ordered ScMg<sub>0.5</sub>Zn<sub>0.5</sub> (P4/mmm) (on the lattice of Sc2AgZn) was studied in r²SCAN, where its average distance from each atom to its closest neighbor equals 2.882 angstrom and its average distance from the Mg site to its 8 nearest neighbors equals 3.003 angstrom. BaCaN12 (Pm) was studied in vdW-DF, where its effective mass of electrons equals 2.65 m_0. Within sX-LDA, In2AlGaSe4 (P1) ((001) plane strained biaxially by +1.6%, remaining dimensions unchanged) is found to have a calculated min. direct gap of 1.179 eV. Within r²SCAN, NaBiSn2O6 (Imm2) is found to have an effective mass of electrons of 0.74 m_0. Within rev-vdW-DF2, AlGaAg<sub>2</sub>Sr (Imm2) is found to have a density of states within about 0.2 eV of the Fermi energy of 0.481 states/eV per atom. Within HSE, half-Heusler PtTiGe (F-43m) (+1.5% biaxial strain in the (110) plane) is found to have a calculated band gap E<sub>g</sub> of 1.48 eV. Within MACE-MPA-0 (machine-learned potential), In<sub>2</sub>PtMg<sub>6</sub> (P-62m) is found to have a volume per atom of 21.8 Å^3/atom. alpha-dibismuth triselenide was studied in DFT-LDA (remark: without LO-TO splitting), where its ω<sub>max</sub>(Γ) equals 178 cm⁻¹. In the lab, it shows a highest zone-centre phonon of 172.5 cm⁻¹ (Raman). W<sub>3</sub>Ta<sub>2</sub>CN<sub>4</sub> (P-6m2) was studied in PET-OMat-S (machine-learned potential), where its volume per atom equals 10.7 Å^3/atom. Within GGA-PBEsol, Hg<sub>6</sub>S<sub>2</sub>Te<sub>3</sub>Se (P1) is found to have a bulk modulus K of 48 GPa. In2CoNiSb2 (R3m) (-0.5% biaxial strain in the (10-10) plane) was studied in GGA-PBEsol, where its lowest Γ-point phonon frequency excluding acoustic modes (imaginary reported as negative) equals 75.70 cm⁻¹. GeTe2 (Fdd2) (+3% biaxial strain in the (001) plane) was studied in DD-r²SCANH, where its calculated min. direct gap equals 1.568 eV. Within HSE, CuAuRb<sub>2</sub>Se<sub>2</sub> (C2/m) (on the lattice of Rb2AuCuTe2) is found to have a lowest Γ-point phonon frequency excluding acoustic modes (imaginary reported as negative) of 25.17 cm⁻¹. Within MACE-MPA-0 (machine-learned potential), ordered ZnS<sub>0.6</sub>Te<sub>0.4</sub> (C2) is found to have an E<sub>form</sub> of -0.65 eV per atom. Within HSE, Cr2IrAu5 (I4/mmm) is found to have a density of states within about 0.2 eV of the Fermi energy of 0.357 states/eV per atom, a spin polarization around the Fermi energy of 60.58 % and a largest single-site spin moment (m<sub>max</sub>) of 3.989 Bohr magnetons. Within PET-OMAD-S (machine-learned potential), CuIrTa (Cmcm) is found to have a lowest Γ-point phonon frequency excluding acoustic modes (imaginary reported as negative) of 57.02 cm⁻¹. MgSrS<sub>2</sub>O<sub>8</sub> (R-3) (-1.5% biaxial strain in the (0001) plane) was studied in GGA-PBEsol, where its strain energy E<sub>s</sub> equals 2.213 meV/atom and its direction-averaged in-plane stress σ<sub>ip</sub> (positive for tension) equals -2.063 GPa. Ni<sub>5</sub>Ta (Cmmm) was studied in MS-B86bl, where its E<sub>form</sub> equals -0.21 eV per atom. Al<sub>2</sub>Zn<sub>3</sub>S<sub>5</sub>Se (R3) was studied in EV93, where its calculated min. direct gap equals 3.009 eV. PtRu (P4/mmm) (+1.8% shear strain between [100] and [001]) was studied in MACE-MPA-0 (machine-learned potential), where its strain energy E<sub>s</sub> equals 2.973 meV/atom and its shear stress τ equals 3.612 GPa. Cu<sub>3</sub>IrMg<sub>4</sub> (P4/mmm) was studied in GGA-PBEsol, where its density of states within about 0.2 eV of the Fermi energy equals 0.397 states/eV per atom. Within HSE, InGeTe<sub>2</sub> (R-3m) (+1.5% biaxial strain in the (0001) plane) is found to have a volume per atom of 28.4 Å^3/atom. MoSiGe (P3<sub>2</sub>12) was studied in r²SCAN, where its volume per atom equals 14.1 Å^3/atom. Within r²SCAN, Be<sub>4</sub>Li<sub>2</sub>NaKSb<sub>4</sub> (C2/m) is found to have a bulk modulus K of 36 GPa. RhNb (P4/mmm) (+1.2% shear strain between [100] and [001]) was studied in CHGNet 0.3.0 (machine-learned potential) (remark: without LO-TO splitting), where its ω<sub>max</sub>(Γ) equals 129 cm⁻¹. Within r²SCAN+D3(BJ)-ATM+SOC, Fr<sub>2</sub>SeS<sub>2</sub> (Cmc2<sub>1</sub>) is found to have a harmonic mean of the directional hole effective masses of 2.914 m_0 and a Fr<sub>2</sub>Se<sub>3</sub>–Fr<sub>2</sub>S<sub>3</sub> mixing energy (Cmc21 endmembers as reference) of -2.759 meV/atom. Within GGA-PBEsol, sodium metaantimonite (C2/c) is found to have a lowest Γ-point phonon frequency excluding acoustic modes (imaginary reported as negative) of 67.59 cm⁻¹. Within vdW-DF-C09, CuAg<sub>2</sub> (I4/mcm) is found to have a density of states within about 0.2 eV of the Fermi energy of 0.304 states/eV per atom. Within GGA-PBEsol, KPH<sub>2</sub> (Imm2) is found to have an E<sub>form</sub> of -0.27 eV per atom. Within HSE, Al2NP (P3m1) (at 7.5 GPa) is found to have a volume per atom of 14.1 Å^3/atom. Within r²SCAN, PdRh2 (Immm) is found to have a density of states within about 0.2 eV of the Fermi energy of 1.714 states/eV per atom, a mean Fermi speed of 3.193 10⁵ m/s, a ħω_p (directional average) of 6.730 eV and a ⟨ρλ⟩ (orientational average) of 4.426 10⁻¹⁶ Ω m². Within GGA-PBEsol, PtRh<sub>2</sub>Ru (I4/mmm) is found to have a density of states within about 0.2 eV of the Fermi energy of 1.107 states/eV per atom, a mean Fermi speed of 4.708 10⁵ m/s, a G<sub>VRH</sub> of 182.1 GPa, an E<sub>Hill</sub> of 456.6 GPa, an elastic constant C<sub>11</sub> of 488.8 GPa and an elastic constant C<sub>12</sub> of 223.0 GPa.